Calculated properties

MgScGaO4 in R3m, #160, neutral point defect Sc(Mg), 28-atom cell / LDA / calculated widest gap near the Fermi level: 3.109 eV / calculated gap between filled and empty levels: 0.000 eV
ZrO2 in P42/nmc, Ta substituting for Zr, 12.5% Ta / GGA-PBEsol / calculated widest gap near the Fermi level: 3.827 eV / calculated gap between filled and empty levels: 0.000 eV; vs experimental value: undoped ZrO2 (tetragonal, P42/nmc): band gap 5.8 eV
AlSb / HSE06@PBE / calculated widest gap near the Fermi level: 1.781 eV / calculated gap between filled and empty levels: 1.781 eV; vs experimental value: band gap 1.6 eV
AuBr, point defect I(Br) in a sheet, 1 in 18 / GGA-PBEsol / calculated widest gap near the Fermi level: 1.999 eV / calculated gap between filled and empty levels: 1.999 eV